r2SCAN predicts that wurtzite gallium arsenide has a lattice constant a of 3.995 Å, a lattice constant c of 6.591 Å, a density of 5.274 g/cm³, a mean distance to the nearest neighbour of 2.452 Å and a mean distance from As to its 4 nearest neighbours of 2.455 Å. In experiments on GaAs (P63mc), a = 3.989, c = 6.564 Å (powder). In experiments on GaAs (zincblende, F-43m), the density is 5.31 g/cm³ (300 K).
r2SCAN predicts that ZnPt2Sc [P4/mmm] has a lattice constant a of 3.324 Å and a lattice constant c of 5.769 Å.
r2SCAN+D3(BJ) predicts that Pd2HfTe6 [P-3m1] has a lattice constant a of 4.015 Å and a lattice constant c of 17.38 Å.
r2SCAN predicts that ordered Mg0.5Cd0.25Hg0.25Se [I-42m] has a lattice constant a of 6.072 Å and a lattice constant c of 12.01 Å.